{"compound": "orthorhombic AgBrF8Rb2", "space_group": "#71", "method": "hybrid DFT (HSE06)", "theoretical band gap [eV]": 2.86}
{"compound": "rhombohedral BaO3Te", "space_group": "#160", "observed": "BaO3Te (P21/m): band gap 3.7 eV (powder, diffuse reflectance)", "method": "hybrid DFT (HSE06)", "theoretical band gap [eV]": 2.93}
{"compound": "orthorhombic AuClLi2S", "space_group": "#62", "method": "hybrid DFT (HSE06)", "theoretical band gap [eV]": 3.54}
{"compound": "Cs2HgPdCl6", "space_group": "P4/mmm", "method": "hybrid DFT (HSE06)", "theoretical band gap [eV]": 1.09}
{"compound": "Mn2Pd5Ge", "space_group": "P4/mmm", "method": "DFT-PBE", "theoretical band gap [eV]": 0.00}
{"compound": "cubic CoF2", "space_group": "#225", "method": "hybrid DFT (HSE06)", "theoretical band gap [eV]": 5.74}
{"compound": "orthorhombic SV", "space_group": "#63", "method": "r2SCAN+rVV10", "theoretical band gap [eV]": 1.10}
{"compound": "CuSnF3", "space_group": "R3m", "method": "DD-r2SCANH with spin-orbit coupling", "theoretical band gap [eV]": 3.69}
{"compound": "CaCd(CO3)2", "space_group": "R32", "method": "hybrid DFT (HSE06)", "theoretical band gap [eV]": 5.37}
{"compound": "hexagonal BaSb", "space_group": "#189", "method": "hybrid DFT (HSE06)", "theoretical band gap [eV]": 0.71}
{"compound": "molybdenite (MoS2)", "space_group": "#194", "method": "GW (G0W0@r2SCAN)", "theoretical band gap [eV]": 1.42}
{"compound": "NaLaS2", "space_group": "I41/amd", "method": "r2SCANh", "theoretical band gap [eV]": 3.34}
{"compound": "orthorhombic GePtTe", "space_group": "#31", "method": "r2SCAN+rVV10", "theoretical band gap [eV]": 0.00}
{"compound": "tetragonal CuKSe", "space_group": "#129", "method": "hybrid DFT (HSE06)", "theoretical band gap [eV]": 1.43}
{"compound": "frankdicksonite (BaF2)", "observed": "band gap 10.6 eV (probably a direct gap, at 298 K, by two-photon absorption)", "method": "hybrid DFT (HSE06)", "theoretical band gap [eV]": 8.83}
{"compound": "orthorhombic As7BaLi", "space_group": "#40", "method": "G0W0 with spin-orbit coupling", "theoretical band gap [eV]": 1.62}